DFT (PBEsol) predicts that CoPtNi (space group P3m1) has a K0 of 245 GPa.

MACE-MPA-0+D3(BJ) (machine-learned potential) gives brucite H2MgO2 (space group P-3m1) a K0 of 66 GPa. Measurements on it find a bulk modulus of 36.7 GPa (brucite (CdI2-type, trigonal), single crystal, 300 K, Brillouin spectroscopy).

DFT (PBEsol) predicts that Ti4Co4Sb3As (space group P-43m) has a K0 of 161 GPa.

PET-OMAD-S+D3(BJ) (machine-learned potential) predicts that ordered InTe0.5Se0.5 (space group R3m) has a K0 of 30 GPa.

EAM (force field) gives FeCoPtNi9 (space group P3m1) a K0 of 187 GPa.

MACE-MPA-0 (machine-learned potential) predicts that Al8C4SO3 (space group R3m) (remark: doubtful: it relaxed to a cell whose proportions differ from the given one's by over 8%) has a K0 of 68 GPa.

PET-OMat-S (machine-learned potential) predicts that Si4GeC3 (space group P-43m) has a K0 of 155 GPa.

MACE-MPA-0 (machine-learned potential) gives FeCoB (space group Ima2) a K0 of 239 GPa.